Experimentally, unstrained WO3 (P21/c) has a volume of 13.22 Å³/atom (diffraction). LAK gives cubic tungsten(VI) oxide (+1.6% uniaxial strain along [001]) an average volume per atom of 14.1 Å³ per atom.
PET-OMat-S (machine-learned potential) gives Pb3HgMgTe5 (R3m) (+0.8% uniaxial strain along [0001]) an average volume per atom of 32.5 Å³ per atom.
PBE gives In3Cu5O4 (C2/m) (at 15 GPa) an average volume per atom of 12.9 Å³ per atom.
PET-OMat-S (machine-learned potential) predicts that RbAgCuBr4 (P4_2/mmc) has an average volume per atom of 37.0 Å³ per atom.